{"compound": "ordered Ge0.4Si0.6", "space_group": "No. 44", "system": "ε_[001] = +0.5%, uniaxial", "method": "DFT-PBEsol", "calculated band gap [eV]": 0.31}
{"compound": "ZrGa8", "space_group": "I4/mmm", "method": "DFT-r2SCAN", "density of states within about 0.2 eV of the Fermi level [states/eV per atom]": 0.522}
{"compound": "olivine lithium iron phosphate", "system": "-3% biaxial strain in (001), no Poisson relaxation", "method": "DFT-PBEsol", "remark": "not the ground state", "largest spin moment on one atom [μB]": 3.566, "energy relative to the unstrained cell [meV/atom]": 16.05, "mean in-plane stress, positive in tension [GPa]": -8.314, "experimental value": "unstrained LiFePO4 (olivine, Pnma): ordered moment = 3.8 μB (for Fe, neutron diffraction)"}
{"compound": "VNbCN", "space_group": "No. 156", "system": "+1.5% (11-20) biaxial strain", "method": "PET-OMat-S (machine-learned potential)", "energy relative to the unstrained cell [meV/atom]": 7.695, "mean in-plane stress, positive in tension [GPa]": 8.079}
{"compound": "tetragonal tungsten disilicide", "space_group": "No. 139", "system": "ε_[100] = -3%, uniaxial", "method": "DFT-PBEsol", "lowest optical phonon at the zone centre (negative if imaginary) [cm⁻¹]": 273.4}
{"compound": "CuCoOS", "space_group": "No. 8", "method": "BLYP", "net moment [μB/atom]": 0.00}
{"compound": "scandium tantalate", "space_group": "No. 115", "system": "at a pressure of 2.5 GPa", "method": "DFT-PBE", "remark": "doubtful", "mean electron mass [m_e]": 0.67}
{"compound": "Na2LiInP2", "space_group": "P-4m2", "method": "DFT-PBE", "bulk modulus [GPa]": 38}
{"compound": "Bi4As", "space_group": "No. 139", "method": "DFT-PBE", "lattice constant a [Å]": 3.824, "lattice constant c [Å]": 20.12, "density [g/cm³]": 10.28, "mean distance to the nearest neighbour [Å]": 3.239}
{"compound": "gamma-silicon nitride", "system": "+1.6% (110) biaxial strain", "method": "PET-OMAD-S (machine-learned potential)", "volume [Å³/atom]": 8.5, "experimental value": "unstrained Si3N4 (P63/m): volume = 10.39 Å³/atom (150 K, diffraction)"}
{"compound": "mercurous bromide", "space_group": "No. 139", "method": "DFT (LDA)", "volume [Å³/atom]": 27.6, "experimental value": "volume = 30.00 Å³/atom (diffraction)"}
{"compound": "Sc2GeSiO7", "space_group": "No. 8", "system": "-1.5% (001) biaxial strain", "method": "rigid-ion Morse (force field)", "volume [Å³/atom]": 11.9}